DFT results

formula & symmetry & lab value & theory & formation energy [eV/atom] \\
\hline
PrAs & Fm-3m & formation enthalpy -73.4 kcal/mol (NaCl structure) & vdW-DF-cx & -1.54 \\
orthorhombic HgBaSe2 & Pmc21 & - & BEEF-vdW & -1.15 \\
alpha-indium monochloride & - & formation enthalpy -44.5 kcal/mol, or -0.965 eV/atom (298 K) & revTPSS & -0.77 \\
orthorhombic NbCuCs2Se4 & Fddd & - & PBEsol & -0.97 \\
hemimorphite (Zn4Si2O7(OH)2·H2O) & - & formation enthalpy -3865 kJ/mol for Zn4Si2H4O10 (298.15 K, melt solution calorimetry) & LDA & -1.99 \\
defect chalcopyrite ZnGa2S4 & I-4 & - & r2SCAN+rVV10 & -0.89 \\
rock-salt RbCl & Fm-3m & formation enthalpy -435.4 kJ/mol (298 K) & r2SCAN & -2.23 \\
hexagonal La5Ge3 & P63/mcm & - & BEEF-vdW & -0.69 \\
L12 scandium trialuminide & - & formation enthalpy -174 kJ/mol (L12 ordered cubic, 300 K) & r2SCAN & -0.48 \\
monoclinic NaSb & P21/c & formation enthalpy -64 kJ/mol, or -0.33 eV/atom (298 K, thermochemical tables) & r2SCAN0 & -0.50 \\
potassium red bronze (Mo3KO9) & - & - & revTPSS & -1.95 \\
orthorhombic CZSiS & - & - & rev-vdW-DF2 & -0.60 \\